At the GGA-PBE level, NiAs-type IrSn [P63/mmc, no. 194] shows a calculated band gap of 0.0 eV. According to SevenNet-l3i5 (machine-learned potential), a S dopant on a N site (SN) (next to 1 Ge and 3 Si) in GeSi2N4 [Imma, no. 74] (1 in every 16 substituted) has a substitution energy of 3.0 eV. At the GGA-PBE level, a neutral B monovacancy (VB) in YScB2O6 [R-3, no. 148] (simulation box of 40 atoms) shows a mean outward shift of the defect site's first shell of neighbours of 0.031 Å and a largest shift of a host atom of 0.533 Å. According to GGA-PBE, NiAl3 (nickel trialuminide) [P-6m2, no. 187] has a density of states within about 0.4 eV of the Fermi level of 0.436 states/eV per atom. According to optB88-vdW, sodium gold arsenide (Na2AuAs) [Cmcm, no. 63] has a formation energy of -0.5 eV per atom. At the GGA-PBE level, tantalum tungsten nitride (TaW2N3) [P-6m2, no. 187] (remark: without LO-TO splitting) shows a highest zone-center phonon of 484 cm⁻¹. At the GGA-PBEsol level, a Ga dopant on a Si site (GaSi) in alpha-diplatinum silicide (1 in every 8 substituted) shows a substitution energy of 0.7 eV. According to GGA-PBE, the (010) surface of CoFe intermetallic [P21/m, no. 11] (t_film = 6.0 Å) has a magnetic moment of 2.3 μB per atom. According to r²SCAN, Bi4O4TeSe [Cmmm, no. 65] has a formation energy of -1.0 eV per atom. At the PBE+D3 level, the (11-20) surface of GaAlPSb [R3m, no. 160] (t_film = 8.3 Å) shows a calculated band gap of 1.0 eV. At the GGA-PBEsol level, Sr2H3NO6 [P-62m, no. 189] shows a lattice constant a of 6.573 Å, a lattice constant c of 3.529 Å, a density of 3.625 g/cm³, a mean distance to the nearest neighbour of 1.345 Å and a mean distance from Sr to its 15 nearest neighbours of 2.754 Å. Experimentally, Sr2H3NO6 (P-62m) has a = 6.604, c = 3.558 Å (single crystal, single-crystal X-ray diffraction). According to Stillinger-Weber (force field), Zn2SeTe [R3m, no. 160] has a volume of 26 Å³ per atom. At the r²SCAN level, Al12P9SbAs2 [Cm, no. 8] shows a volume of 22 Å³ per atom. At the GGA-PBEsol level, a B dopant on a C site (BC) in Ti2GaC MAX phase [P63/mmc, no. 194] (25% B-doped) shows a lattice constant a of 3.063 Å, a lattice constant c of 13.37 Å, a mean distance from the doped site to its 6 nearest neighbours of 2.154 Å and a change in volume per atom of 1.765 %. At the DFT-LDA level, a (010) film of WGeSi (about 8 Å thick ({001} on the underlying tetragonal axes)) shows a density of states within about 0.2 eV of the Fermi level of 0.590 states/eV per atom. At the GGA-PBE level, a Cu dopant on a Zn site (CuZn) in ZnSiN2 (zinc silicon nitride) [P3m1, no. 156] (1 in every 9 substituted) (remark: doubtful) shows a net spin moment of the cell of 0.997 μB. At the GGA-PBEsol level, the (010) surface of nickel indium antimonide (Ni2InSb) [Pmn21, no. 31] (t_film = 6.1 Å) shows a surface energy of 1.1 J/m². According to DFT-LDA, the (110) surface of CaF2-type nickel disilicide (t_film = 3.8 Å) has a work function of 4.7 eV. As measured, NiSi2 (Fm-3m) has a work function of 5.03 eV. At the WC level, Al3Ga3AsP5 [Cm, no. 8] shows a volume of 21 Å³ per atom. According to r²SCAN, the (010) surface of SiGe2N4 [P21/m] (7.6 Å film) has an electron affinity of 4.8 eV. At the optB88-vdW level, a neutral Nb monovacancy (VNb) in NbSiC2 [P63mc, no. 186] (simulation box of 32 atoms) shows a density of states within about 0.4 eV of the Fermi level of 0.322 states/eV per atom. At the GGA-PBE level, the (100) surface of PtCu2 intermetallic [C2/m, no. 12] (t_film = 4.0 Å) shows a mean distance to the nearest neighbour of 2.535 Å, a distance between the film's outermost nuclei of 2.595 Å and a shortest distance between two atoms of 2.495 Å. According to DFT-LDA, Be5Zr intermetallic [P6/mmm, no. 191] has a volume of 10 Å³ per atom. At the SCAN level, a sheet of Hf3S5Se shows an ionization energy of 6.6 eV.